DFT results

* ZrHf<sub>3</sub>CN<sub>3</sub> [Pm, monoclinic], uniaxial strain ε = +2.4% along [100]: DFT (PBEsol) average volume per atom 11.9 A^3/atom
* SnMn<sub>3</sub>C [Pm-3m, cubic], -2% (001) biaxial strain: DFT (PBE) average volume per atom 11.5 A^3/atom
* BaCuRuAs2 [I-4m2], +0.5% biaxial strain in the (001) plane: DFT (PBE) average volume per atom 21.8 A^3/atom
* ordered GeS<sub>0.5</sub>Te<sub>0.5</sub> [Cm, monoclinic], -0.75% (100) biaxial strain: MACE-MPA-0 (machine-learned potential) average volume per atom 24.7 A^3/atom
* NiPd<sub>2</sub>Si<sub>6</sub> [I4/mmm, tetragonal]: DFT (r2SCAN) average volume per atom 15.0 A^3/atom
* Ti<sub>2</sub>CaO<sub>4</sub> [Cmcm, orthorhombic], uniaxial strain ε = +1.6% along [010]: PET-OMat-S (machine-learned potential) average volume per atom 11.0 A^3/atom; vs measured: unstrained Ti2CaO4 (Cmcm): volume 10.87 Å³/atom (diffraction)
* WS<sub>3</sub> (tungsten trisulfide) [Pm-3m, cubic]: AM05 average volume per atom 24.9 A^3/atom
* Cu<sub>4</sub>AgAs<sub>3</sub>S<sub>4</sub> [Pm, monoclinic]: DFT (PBE) average volume per atom 20.2 A^3/atom
* FeTi<sub>2</sub>Hf<sub>8</sub>Ge<sub>7</sub> [P-31m, trigonal]: DFT (PBE) average volume per atom 17.8 A^3/atom
* SnSi6C7 [R3m], +3% biaxial strain in the (0001) plane: PET-OMat-S (machine-learned potential) average volume per atom 11.9 A^3/atom
* Sb (antimony) [P6<sub>3</sub>/mmc, hexagonal]: DFT (PBEsol) average volume per atom 26.3 A^3/atom; vs measured: volume 25.11 Å³/atom (diffraction)
* WP<sub>2</sub> (tungsten diphosphide) [C2/m, monoclinic], uniaxial strain ε = -1.6% along [010]: rev-vdW-DF2 average volume per atom 14.6 A^3/atom; vs measured: unstrained WP2 (C2/m): volume 14.60 Å³/atom (diffraction)
* TaW [Cmmm], -2.4% biaxial strain in the (100) plane: CHGNet 0.3.0 (machine-learned potential) average volume per atom 16.9 A^3/atom
* ScBP<sub>2</sub> [C2/m, monoclinic]: PET-MAD-S 1.6 (machine-learned potential) average volume per atom 14.8 A^3/atom
* CrMoW<sub>2</sub>N<sub>4</sub> [P3m1, trigonal], -1% (10-10) biaxial strain: SevenNet-0 (machine-learned potential) average volume per atom 9.9 A^3/atom
* θ-CuGa2 [P4/mmm]: CHGNet 0.3.0 (machine-learned potential) average volume per atom 16.3 A^3/atom; vs measured: volume 15.59 Å³/atom (diffraction)
* CoPdOS [R3m, rhombohedral], uniaxial strain ε = +1.2% along [0001]: PET-OMat-S (machine-learned potential) average volume per atom 13.3 A^3/atom
* TaW2MoS8 [P3m1]: GFN1-xTB (tight binding) average volume per atom 17.1 A^3/atom
* ordered Ba<sub>0.5</sub>Sr<sub>0.5</sub>RuO<sub>3</sub> [Amm2, orthorhombic]: DFT (PBE) average volume per atom 12.9 A^3/atom
* In<sub>6</sub>N<sub>5</sub>P [P3m1, trigonal]: GFN1-xTB (tight binding) average volume per atom 18.8 A^3/atom
* CuLaSrO<sub>4</sub> [Cmcm, orthorhombic]: DFT (r2SCAN) average volume per atom 13.1 A^3/atom
* InY<sub>2</sub>N<sub>3</sub> [P-3m1, trigonal]: DFT (PBEsol) average volume per atom 13.7 A^3/atom
* h-tungsten trioxide [P6/mmm, hexagonal]: DFT (PBE) average volume per atom 15.1 A^3/atom; vs measured: volume 14.99 Å³/atom (diffraction)
* Pb2SO5 [C2/m]: DFT (PBEsol) average volume per atom 15.6 A^3/atom; vs measured: volume 15.61 Å³/atom (diffraction)